First-principles data

Calculations on TaRuBa2O6 [Fm-3m] with SevenNet-0 (machine-learned potential) yield a formation energy of -2.5 eV/atom. With PBE, we obtain for VTa2C3 [P-3m1] a lattice constant a of 3.115 Å, a lattice constant c of 7.528 Å, a density of 11.79 g/cm³ and a mean distance to the nearest neighbour of 2.178 Å. With GFN1-xTB (tight binding), we obtain for h-boron nitride [P6_3/mmc] (uniaxial strain ∥ [11-20]: +0.8%) (remark: doubtful) a hole mass (harmonic mean over directions) of 1.258 m_e. With PBEsol, we obtain for CoNi4Si10 [Immm] a formation energy of -0.5 eV/atom. Calculations on Nb3HfO8 [I-42m] with PBE yield a formation energy of -2.6 eV/atom. Experimentally, SrZrO3 (Pnma) has a volume of 13.79 Å³/atom (diffraction). Calculations on SrZrO3 [P4/mbm] with MACE-MPA-0 (machine-learned potential) yield a volume of 14 Å³/atom. Experiment gives unstrained SrSnO3 (Pnma) a volume of 13.07 Å³/atom (diffraction). Calculations on SrSnO3 [P4/mbm] (-1.5% biaxial strain in the (001) plane) with PBE yield a volume of 14 Å³/atom. In the lab, LiCoO2 (R-3m) shows a = 2.814, c = 14.052 Å (α-NaFeO2 type) and a density of 5.1 g/cm³ (α-NaFeO2 type, theoretical (X-ray) density). Calculations on layered LiCoO2 [R-3m] with PBEsol yield a lattice constant a of 2.815 Å, a lattice constant c of 13.80 Å, a density of 5.149 g/cm³, a mean distance to the nearest neighbour of 1.951 Å, a shortest distance from Co to its first shell of neighbours of 1.908 Å and a longest distance from Co to its first shell of neighbours of 1.908 Å. Calculations on a 2D sheet of hafnium triselenide (using the HfTe3 cell parameters) with PBEsol yield a mean distance to the nearest neighbour of 2.536 Å, a height between the outermost atoms of 5.865 Å and a mean distance from the Se site to its 4 nearest neighbours of 2.842 Å. Calculations on Al2InP3 [I-4m2] (using the InAl2As3 cell parameters) with LDA yield a lowest optical phonon at the zone centre (negative if imaginary) of 91.58 cm⁻¹ and a mean electronic relative permittivity of 9.758. With PBE+U, we obtain for V3Li2O7 [Fmmm] a formation energy of -2.4 eV/atom. With LDA, we obtain for Mo2Sn2SSe7 [P3m1] a density of states within about 0.4 eV of the Fermi level of 0.366 states/eV per atom. Calculations on CoMn2K2O4 [C2/c] with r²SCAN yield a net magnetic moment of 0.0 μB/atom. Calculations on ordered Sn1.5Si0.5Pb [Cm] (using the Sn3Ge2Si cell parameters) with r²SCAN yield a calculated band gap of 0.0 eV. In experiments on InGaZnO4 (R-3m), the band gap is 3.27 eV (powder, optical gap). Calculations on IGZO [R3m] with LDA yield a calculated band gap of 1.4 eV. Calculations on ordered Sn0.75Si0.25O2 [Immm] (+0.75% biaxial strain parallel to (001)) with rSCAN yield a calculated smallest direct gap of 1.932 eV. With PW91, we obtain for CuAu-ordered Ga0.5Al0.5N (remark: doubtful: it includes the strain energy of another functional's geometry) an energy relative to the Pm structure of 9.28 meV/atom. Calculations on SnSi4C5 [R3m] with PET-OMAD-S (machine-learned potential) yield a bulk modulus of 191 GPa. With r²SCAN, we obtain for K2NiCl4 [P4/mmm] a formation energy of -1.6 eV/atom. Experiment gives unstrained TiO2 (phase not stated) a Debye temperature of 760 K (limit as T approaches 0 K). Experiment gives unstrained TiO2 (rutile, P42/mnm) a Poisson's ratio of 0.28, a longitudinal speed of sound of 9.253 km/s (single crystal, 298 K, Hill average from single-crystal constants, ultrasonic pulse) and a transverse speed of sound of 5400 m/s, or 5.4 km/s (average value). With PET-MAD-S 1.6 (machine-learned potential), we obtain for titania [P4_2/mnm] (using the SnO2 cell parameters) an elastic constant C44 of 95.44 GPa, a Poisson's ratio (Hill average) of 0.196, a longitudinal speed of sound in a polycrystal of 7.950 km/s, a transverse speed of sound in a polycrystal of 4.891 km/s and an elastic Debye temperature of 700.2 K. Calculations on TiHfPb2O6 [R3m] with PBE yield a volume of 14 Å³/atom. Calculations on SnHfS4 [Pc] with PBEsol yield a mean distance from the Hf site to its 7 nearest neighbours of 2.595 Å. When unstrained BeTe (zinc blende, F-43m) is measured, the smallest direct gap is 4.1 eV (300 K, optical reflection). With HSEsol, we obtain for wurtzite beryllium telluride (-0.75% biaxial strain parallel to (0001)) a calculated smallest direct gap of 3.544 eV. As measured, unstrained Bi2Mg2Ca (P-3m1) has a volume of 29.76 Å³/atom (diffraction). With PBEsol, we obtain for Bi2Mg2Ca [P-3m1] (-0.5% biaxial strain parallel to (0001)) a volume of 29 Å³/atom.